First-principles data

* Be3P2 [P42/nmc]: a learned potential, harmonic, on a structure that the potential relaxed and DFT didn't minimum optical mode frequency at Γ from a machine-learning force field (MLFF, imaginary modes negative) 69 cm-1, maximum phonon frequency at Γ from a machine-learned interatomic potential (no NAC) 663 cm-1, lowest vibrational wavenumber among modes that double the unit cell (machine-learned force field, negative when imaginary) 87 cm-1, frequency of the most unstable phonon mode with a machine-learned interatomic potential (negative, or 0 if all modes are stable) 0 cm-1, upper limit of the phonon spectrum predicted by an ML potential 663 cm-1, ⟨ω$_{ph}$⟩ (ML potential) 380 cm-1
* PdTiF6 [R-3]: hybrid DFT (HSE06) atomic volume 15.3 Å³ per atom
* Ta$_2$O$_3$Br$_4$ [I4$_1$32, no. 214]: DFT (r2SCAN) formation energy from the elements -1.97 eV per atom
* Sr$_2$Co$_2$O$_5$ [Ima2, no. 46]: r2SCAN+U net magnetization 0.16 T, absolute value of the spin polarization at E$_F$ 77 %, energy of the lowest non-ferromagnetic order relative to the ferromagnetic state -25 meV per magnetic atom
* Zn$_2$PN$_3$ [Cmc2$_1$, no. 36]: hybrid DFT (HSE06) atomic volume 10.5 Å³ per atom
* RbZn$_4$As$_3$ [P6$_3$/mmc, no. 194]: hybrid DFT (HSE06) computed bandgap 0.68 eV [lab value: RbZn4As3 (P4/mmm): band gap = 0.58 eV (polycrystal, Arrhenius fit of intrinsic resistivity above 595 K)]
* Tl$_2$CuNiFeS$_4$ [P4$_2$22, no. 93]: HSE06+D3 computed bandgap 1.22 eV
* Li$_5$CoCl$_8$ [Immm, no. 71]: PBE+U magnetization M 0.14 μB/atom
* Tl$_3$BiCl$_6$ [P2$_1$/c, no. 14]: a fit to the RPA's screening (on r2SCAN's bands) range-separation parameter 1.17 Å⁻¹
* CrSi$_2$O$_6$ [C2, no. 5]: r2SCAN+U (remark: the magnetic order is undecided) magnetization M 0.22 μB/atom
* K$_2$Co$_3$Se$_4$ [Ibam, no. 72]: DFT (r2SCAN) magnetization M 0.00 μB/atom
* melilite-type Na$_2$LiBe$_2$F$_7$: hybrid DFT (HSE06) atomic volume 11.7 Å³ per atom [lab value: volume = 11.63 Å³/atom (diffraction)]
* wurtzite ZnSe: DFT (PBE) atomic volume 23.6 Å³ per atom [lab value: volume = 22.39 Å³/atom (diffraction)]
* CsPbBiF6 [C2/m]: DFT (r2SCAN) formation energy from the elements -2.67 eV per atom
* LiZnAuO2 [R3m]: r2SCAN+rVV10 formation energy from the elements -1.25 eV per atom
* CsCaMgCl$_5$ [C2/c, no. 15]: r2SCAN+rVV10 cesium p-band centre (occupied states only) -5.45 eV, p-band separation ΔE = E$_{bottom}$(Cl p) − E$_{top}$(Cs p) 3.10 eV
* CsCu$_3$Cd$_2$S$_4$ [I$\bar{4}$m2, no. 119]: hybrid DFT (HSE06) computed bandgap 1.45 eV
* Mn4AsBr5 [C2/m, no. 12]: HSE06+D3 atomic volume 23.4 Å³ per atom
* Na$_2$Cu$_4$S$_3$ [C2/m, no. 12]: DFT (r2SCAN) formation energy from the elements -0.62 eV per atom
* Al$_2$SiO$_4$F$_2$ [Fdd2, no. 43]: DFT (r2SCAN) optical dielectric constant calculated with r2SCAN 2.55
* RbPaS$_3$ [Pm$\bar{3}$m, no. 221]: an optimally tuned hybrid with spin-orbit coupling computed bandgap 2.11 eV
* Cs4AsI [Pmc21]: r2SCAN+rVV10 computed E$_g$^dir 0.46 eV
* MnS [P63mc]: hybrid DFT (HSE06) computed bandgap 4.02 eV
* MnOs$_2$O$_6$ [C2/m, no. 12]: r2SCAN+U (remark: the magnetic order is undecided) magnetization M 0.00 μB/atom